{"formula": "Pd3Co3Si2Ge", "sg": "Pm", "xc": "optB88-vdW", "remark": "doubtful: it includes the strain energy of another functional's geometry", "formation energy from the elements [eV atom⁻¹]": -0.26}
{"formula": "SnSi2O6", "sg": "C222", "xc": "r2SCAN meta-GGA", "formation energy from the elements [eV atom⁻¹]": -2.46}
{"formula": "Ta8C3N5", "sg": "Pmmm", "case": "ordered Pmmm structure with 58% unlike-atom pairs", "xc": "DFT-LDA", "remark": "doubtful: it includes the strain energy of another functional's geometry", "formation energy from the elements [eV atom⁻¹]": -1.07}
{"formula": "Co4AgCu3", "sg": "I4/mmm", "xc": "SevenNet-l3i5 (machine-learned potential)", "formation energy from the elements [eV atom⁻¹]": 0.24}
{"formula": "Hg2Ga2Se3Te", "sg": "P3m1", "xc": "PET-OMAD-S (machine-learned potential)", "remark": "doubtful: it includes the strain energy of another functional's geometry", "formation energy from the elements [eV atom⁻¹]": -0.18}
{"formula": "Pb2ZrHfO6", "sg": "P4/mmm", "xc": "DFT (PBE)", "remark": "doubtful: it includes the strain energy of another functional's geometry", "formation energy from the elements [eV atom⁻¹]": -2.50}
{"formula": "SrCu2PbSe4", "sg": "Ama2", "xc": "DFT (PBEsol)", "formation energy from the elements [eV atom⁻¹]": -0.63}
{"formula": "Mo2SSe2Te", "sg": "P3m1", "xc": "PET-MAD-S 1.6 (machine-learned potential)", "remark": "doubtful: it includes the strain energy of another functional's geometry", "formation energy from the elements [eV atom⁻¹]": -0.66}
{"formula": "NaZrS2", "sg": "R3m", "xc": "DFT-LDA", "formation energy from the elements [eV atom⁻¹]": -1.82}
{"formula": "MoTaSe4", "sg": "P-6m2", "xc": "r2SCAN meta-GGA", "remark": "doubtful: it includes the strain energy of another functional's geometry", "formation energy from the elements [eV atom⁻¹]": -0.81}
{"formula": "SnSi5C3Ge3", "sg": "Pm", "xc": "DFT (PBEsol)", "formation energy from the elements [eV atom⁻¹]": 0.28}
{"formula": "Fe3RuPtNi", "sg": "P4mm", "xc": "SevenNet-l3i5 (machine-learned potential)", "remark": "not the ground state", "formation energy from the elements [eV atom⁻¹]": -0.06}
{"formula": "SnGe2O6", "sg": "C2", "xc": "DFT-LDA", "remark": "doubtful: it relaxed to a cell whose proportions differ from the given one's by over 8%", "formation energy from the elements [eV atom⁻¹]": -1.72}
{"formula": "TaVO5", "sg": "C2/m", "xc": "DFT (PBE)", "formation energy from the elements [eV atom⁻¹]": -2.50}
{"formula": "SbGaAlN3", "sg": "Cc", "xc": "vdW-DF2", "formation energy from the elements [eV atom⁻¹]": -0.52}
{"formula": "HfZr3S2Se6", "sg": "Pm", "xc": "PBE+D3(BJ)", "formation energy from the elements [eV atom⁻¹]": -1.42}
{"formula": "Mo2SiGe3", "sg": "Amm2", "xc": "PET-OMat-S (machine-learned potential)", "formation energy from the elements [eV atom⁻¹]": -0.19}
{"formula": "VTaO4", "sg": "Cmc21", "xc": "DFT (PBEsol)", "formation energy from the elements [eV atom⁻¹]": -2.46}
{"formula": "zinc-blende SnC", "xc": "rSCAN", "formation energy from the elements [eV atom⁻¹]": 0.70}
{"formula": "YGaAl2O6", "sg": "Cm", "xc": "RPBE", "remark": "doubtful: it includes the strain energy of another functional's geometry", "formation energy from the elements [eV atom⁻¹]": -2.55}
{"formula": "CoAgCu", "sg": "P3m1", "xc": "MACE-MPA-0 (machine-learned potential)", "remark": "not the ground state", "formation energy from the elements [eV atom⁻¹]": 0.30}
{"formula": "Cu2SnO4", "sg": "Pbam", "xc": "MACE-MPA-0 (machine-learned potential)", "formation energy from the elements [eV atom⁻¹]": -1.02}
{"formula": "Cu2SnS3", "sg": "Cc", "xc": "PBE+D3(BJ)", "remark": "doubtful: it includes the strain energy of another functional's geometry", "formation energy from the elements [eV atom⁻¹]": -0.40, "expt.": "formation enthalpy = -263.8 kJ/mol, or -0.4557 eV/atom (powder, measured enthalpy of 2CuS + SnS reaction)"}
{"formula": "IrNiCu2", "sg": "Cm", "xc": "DFT (PBE)", "remark": "doubtful: it includes the strain energy of another functional's geometry", "formation energy from the elements [eV atom⁻¹]": 0.10}